First-principles data

Compound; Symmetry; System; expt.; Method; Remark; Bulk elastic modulus [GPa]
B3Ca4LaO10; Cm; -; -; DFT-PBEsol; -; 100
hexagonal HoMnO3; P63cm; -; -; SCAN; -; 176
hP12-WB2; P63/mmc; -; bulk modulus = 349 GPa (powder, ultrasonic); MS2; -; 341
hcp Cd; -; -; bulk modulus = 46.74 GPa (hexagonal close-packed); vdW-DF3-opt2; -; 49
AlC3Ta4; P63/mmc; -; bulk modulus = 261 GPa (high-pressure X-ray diffraction); revPBE; -; 231
211 MAX phase AlCTa2; -; -; bulk modulus = 251 GPa (by compression in a diamond-anvil cell); DFT-PBEsol; -; 205
pyrite FeS2; Pa-3; -; bulk modulus = 142.7 GPa (pyrite, single crystal, 298 K, adiabatic); PET-OMat, Reuss's bound at 300 K, on a structure that the potential relaxed and DFT didn't; -; 147
fluorite-type AuGa2; -; -; -; PBE+D3; -; 80
hausmannite (Mn3O4); -; -; bulk modulus = 137 GPa (hausmannite, powder, isothermal, pressure derivative assumed 4, static compression); DFT (r2SCAN); -; 143
L12 ScAl3; Pm-3m; -; bulk modulus = 99 GPa (L1_2, 298 K); BEEF-vdW; -; 90
CsCl-type AgMg; -; -; bulk modulus = 68.6 GPa (beta', single crystal, 77 K, from single-crystal elastic constants); vdW-DF-cx; -; 70
MAX-phase CGeV2; -; -; bulk modulus = 165 GPa (MAX phase); DFT (r2SCAN); -; 190
thenardite-type Cd2O4Si; -; -; bulk modulus = 119.2 GPa (single crystal, 298 K, single-crystal X-ray diffraction in a diamond-anvil cell to 9.51 GPa); revTPSS; -; 121
Be12Ti; I4/mmm; -; bulk modulus = 123 GPa; revPBE; -; 122
Be2C; Fm-3m; -; -; revPBE; -; 195
scheelite-type GeO4Zr; -; structure relaxed at the r²SCAN level; bulk modulus = 238 GPa; AFQMC, under hydrostatic pressure; in a supercell of 12 atoms, carried to the infinite crystal by the RPA; 240
fcc Ni; -; -; bulk modulus = 177.3 GPa (fcc); vdW-DF3-opt2; -; 211
Ti3GeC2; P63/mmc; -; bulk modulus = 169 GPa (sound velocities); DFT-PBE; -; 175
zircon-type ErO4V; -; -; bulk modulus = 136 GPa (from Brillouin-scattering elastic constants); AM05; -; 140
Cu; Fm-3m; -; bulk modulus = 137.1 GPa (300 K, ultrasonic pulse-echo); revTPSS; -; 175
NaCl-type CeS; -; -; bulk modulus = 82 GPa (powder, isothermal, static compression); MS2; -; 78
monoclinic O4WZn; -; -; bulk modulus = 153 GPa (ultrasonic velocities); BEEF-vdW; -; 116
rock-salt HfC; Fm-3m; -; bulk modulus = 243 GPa (rock salt, single crystal, from measured single-crystal elastic constants); HSEsol; -; 258
spinel Fe2MnO4; Fd-3m; -; bulk modulus = 185 GPa (spinel); vdW-DF-cx; -; 161